When BaZn2 (space group Imma) is calculated with DFT-r2SCAN, the θ<sub>D</sub> from the mean sound velocity is 142.3 K.
We ran DFT-PBEsol on ordered Cd<sub>0.25</sub>Zn<sub>0.75</sub>Se (space group I-42m) and found that its crystallographic density D<sub>x</sub> is 5.459 g cm⁻³, its mean nearest-neighbor separation is 2.466 Å, its unit-cell parameter a is 5.754 Å, its unit-cell parameter c is 11.47 Å and its average of the 4 shortest interatomic distances from the Cd site is 2.619 Å.
We ran rVV10 on CaRuAs (space group P4/nmm) and found that its DOS within ~0.2 eV of E<sub>F</sub> is 0.793 states/eV per atom, its isotropic shear modulus μ (Hill approximation) is 40.27 GPa, its Young's modulus E in the Hill approximation is 101.2 GPa, its single-crystal elastic constant C11 is 146.4 GPa, its single-crystal elastic constant C12 is 50.00 GPa and its single-crystal elastic constant C13 is 49.16 GPa.
We ran HSEsol on orthorhombic ZnSiN<sub>2</sub> (under +1.5% shear between [001] and [100]) and found that its calculated energy gap is 4.76 eV.
We ran DFT-r2SCAN on AgCoCaSi<sub>2</sub> (space group I-4m2) and found that its bulk elastic modulus is 97 GPa.
When Sc<sub>2</sub>TlRbS<sub>4</sub> (space group P-6m2) is calculated with DFT (LDA), the direction-averaged hole mass m<sub>h</sub> (harmonic mean) is 0.572 m₀.
When C8H6O2 (space group P21/c) is calculated with HSE06+D3 (remark: doubtful), the direction-averaged hole mass m<sub>h</sub> (harmonic mean) is 4.189 m₀.
When PbSnFe (space group Ima2) (ferromagnetic configuration) is calculated with DFT (LDA), the magnetic moment is 0.78 μ_B/atom.
We ran r2SCAN+D3(BJ) on ScOCl (space group C2/m) (remark: doubtful) and found that its direction-averaged hole mass m<sub>h</sub> (harmonic mean) is 1.510 m₀.
When Ba2SnO2Se2 (space group P21/m) is calculated with HSEsol, the calculated minimum direct band gap is 2.545 eV and the median optical transition energy is 6.798 eV.
We ran DFT-r2SCAN on Ni4P2O9 (space group Pnma) (remark: without LO-TO splitting) and found that its highest Γ-point phonon frequency is 1233 cm^-1.
We ran HSE06+D3(BJ) on C<sub>26</sub>H<sub>12</sub>Cl<sub>4</sub>GaSe<sub>14</sub> (space group P2<sub>1</sub>/m) (remark: doubtful: it includes the strain energy of another functional's geometry) and found that its formation energy is 0.15 eV atom⁻¹.
We ran DFT-r2SCAN on Bi<sub>2</sub>In<sub>3</sub>AgAu<sub>3</sub> (space group C222<sub>1</sub>) and found that its formation energy is -0.10 eV atom⁻¹.
We ran r2SCAN+D3(BJ) on C<sub>4</sub>H<sub>5</sub>IN<sub>2</sub>O (space group P-1) (under biaxial strain of -1.5% in the (010) plane) and found that its V/N is 11.6 Å3/atom. When unstrained C4H5IN2O (P-1) is measured, the volume is 12.42 Å³/atom (296 K, diffraction).
When zinc-blende CdSe (space group F-43m) is calculated with DFT-r2SCAN, the V/N is 28.9 Å3/atom. When CdSe (P63mc) is measured, the volume is 28.05 Å³/atom (diffraction).
When Co2Pt7 (space group Fmmm) is calculated with DFT-PBEsol, the formation energy is -0.06 eV atom⁻¹.
When AlIn<sub>5</sub>N<sub>4</sub>P<sub>2</sub> (space group P3m1) ([11-20] axis strained by +2%, remaining dimensions unchanged) is calculated with PET-OMat-S (machine-learned potential), the strain-induced change in total energy is 2.708 meV per atom and the stress along the uniaxial loading direction (positive for tension) is 2.390 GPa.
When BaKAs (space group F-43m) is calculated with DFT (LDA), the ν<sub>VRH</sub> is 0.308, the longitudinal wave speed c<sub>L</sub> in a polycrystal is 3.352 km/s, the polycrystalline transverse sound velocity is 1.766 km/s and the θ<sub>D</sub> from the mean sound velocity is 176.9 K.
We ran DFT-HSE06 on Au<sub>4</sub>TaMg<sub>3</sub> (space group P4/mmm) (remark: without LO-TO splitting) and found that its highest Γ-point phonon frequency is 259 cm^-1.
We ran DFT-r2SCAN on CdScCsCl<sub>6</sub> (space group P312) and found that its V/N is 33.6 Å3/atom.
We ran r2SCAN+D3(BJ) on C8H6BrN3O2 (space group P-1) and found that its unit-cell parameter a is 4.692 Å, its b is 9.510 Å, its unit-cell parameter c is 9.683 Å, its crystallographic density D<sub>x</sub> is 1.990 g cm⁻³, its mean nearest-neighbor separation is 1.215 Å and its longest N bond length in the first coordination shell is 1.432 Å.
We ran r2SCAN+D3(BJ) on C<sub>3</sub>H<sub>6</sub>N<sub>8</sub> (space group P-1) (under biaxial strain of +1% in the (001) plane) (remark: doubtful) and found that its conduction-band effective mass is 4.28 m₀.
We ran r2SCAN+rVV10 on tetragonal CHN (at 1 gigapascals) (remark: doubtful) and found that its direction-averaged hole mass m<sub>h</sub> (harmonic mean) is 2.245 m₀.
When Nb4Ru2NiAl9 (space group P4mm) is calculated with DFT-PBEsol, the calculated energy gap is 0.00 eV.